DFT results

ScGe2TaO6 [Fm-3m] (at 12 GPa) was studied in GGA-PBE, where its unit-cell edge length a equals 7.874 Å, its D_calc equals 6.356 g cm⁻³, its average nearest-neighbour interatomic distance equals 2.114 Å, its min. Ta–1NN distance equals 1.939 Å, its longest Ta–neighbour distance in the first coordination sphere equals 1.939 Å and its volumetric strain equals -6.264 %.
HfO8Ti2Zr [P-4m2] was studied in MACE-MPA-0 (machine-learned potential), where its average volume per atom equals 13.2 Å3/atom.
strontium titanate [Imma] was studied in MACE-MPA-0 (machine-learned potential), where its E_form equals -3.30 eV atom⁻¹. Experimentally, SrTiO3 (perovskite, Pm-3m) has a formation enthalpy of -1653 kJ/mol (galvanic cell measurements).
Within SevenNet-0 (machine-learned potential), CaTe3 [P4/mmm] is found to have a polycrystalline shear modulus in the Voigt-Reuss-Hill approximation of 14.63 GPa, an isotropic Young's modulus in the Voigt–Reuss–Hill (VRH) scheme of 39.17 GPa, a polycrystalline Poisson's ratio ν (Hill average) of 0.339, a longitudinal sound speed in the polycrystalline material of 3.340 km s⁻¹, a polycrystalline transverse sound velocity of 1.650 km s⁻¹ and a Debye characteristic temperature from elastic data of 172.5 K.
B2NP [Cm] was studied in GGA-PBE, where its theoretical Eg^dir equals 1.178 eV.
Within SevenNet-l3i5 (machine-learned potential), Ge3Ni2Pd2Si [Pm] (+3% (001) biaxial strain, out-of-plane dimension fixed) is found to have a strain energy of 21.63 meV/atom and an average in-plane stress (tensile positive) of 7.165 GPa.
La2CoAlO6 [P4/mmm] was studied in GGA-PBE, where its unit-cell edge length a equals 3.819 Å, its unit-cell edge length c equals 7.634 Å, its D_calc equals 6.856 g cm⁻³ and its average nearest-neighbour interatomic distance equals 2.062 Å.
Within PBE+D3(BJ), LaVS4 [P2/m] (on the lattice of LaVSe4) is found to have a theoretical band gap of 0.00 eV.
Within GGA-PBEsol, ScSe2Tl [R-3m] (-3.6% strain applied along the [0001] axis) is found to have an average volume per atom of 24.7 Å3/atom.
Within r2SCAN meta-GGA, GeSi3C6 [Cm] (+2.4% biaxial strain in the (010) plane) is found to have a unit-cell edge length a of 16.76 Å, a lattice constant b of 2.724 Å, a unit-cell edge length c of 4.520 Å, a D_calc of 3.799 g cm⁻³, an average nearest-neighbour interatomic distance of 1.739 Å and a min. C–1NN distance of 1.562 Å.
Within GGA-PBEsol, strontium stannate [R-3] is found to have a theoretical band gap of 2.81 eV. In the lab, SrSnO3 (Pnma) shows a band gap of 3.93 eV.
ordered In0.75Ga0.25P [Cm] (-0.5% strain applied along the [001] axis) was studied in r2SCAN meta-GGA, where its average volume per atom equals 24.2 Å3/atom.
Within HSE06@PBE, ordered SnS0.25Se0.75 [Pm] is found to have a theoretical band gap of 1.05 eV. When SnS0.25Se0.75 (alloy, Pnma) is measured, the band gap is 0.94 eV (300 K).
Ag4Au3In5 [Cm] (biaxially strained by -2.25% in the (010) plane) was studied in PBEsol+D3(BJ), where its theoretical band gap equals 0.00 eV.
ordered ZnS0.75Se0.25 [P3m1] was studied in GGA-PBE, where its average volume per atom equals 21.0 Å3/atom.
Within MACE-MPA-0 (machine-learned potential), CaLi2O6Si2 [R-3] is found to have an elastic tensor component C44 of 1.30 GPa and a polycrystalline Poisson's ratio ν (Hill average) of 0.342.
Within GGA-PBE, manganese sulfide [P4/nmm] (at 2 GPa) is found to have a total magnetic moment per atom of 0.63 μ_B/atom.
ZrTi3O8 [C222] (+3% uniaxial strain along [001]) was studied in PET-OMat-S (machine-learned potential), where its strain energy equals 4.967 meV/atom and its stress along the uniaxial loading direction (positive for tension) equals 4.385 GPa.
HfN4Nb3 [Imm2] (biaxially strained by +2% in the (100) plane) was studied in r2SCAN meta-GGA, where its average volume per atom equals 11.2 Å3/atom.
Li6NbO16Ta [C2] was studied in DFT-LDA (remark: doubtful: it includes the strain energy of another functional's geometry), where its E_form equals -1.65 eV atom⁻¹.
ordered Sn0.375Si0.625 [C2/c] (-3.6% [100] uniaxial strain, lateral dimensions fixed) was studied in PBE0@PBE, where its theoretical band gap equals 1.35 eV.
Within GGA-PBEsol, SrFeCO2 [P4/mmm] (-4.5% uniaxial strain along [001]) is found to have an average volume per atom of 11.2 Å3/atom.
B4MoV [Pmmm] was studied in GGA-PBEsol, where its N(E) within ~0.2 eV of EF equals 0.434 states/eV per atom.
A 2D sheet of GeSb2Se4 (-2% in-plane uniaxial strain perpendicular to the shortest lattice vector) was studied in rev-vdW-DF2, where its strain energy equals 2.196 meV/atom and its 2D uniaxial stress σ (positive in tension) equals -1.775 N/m.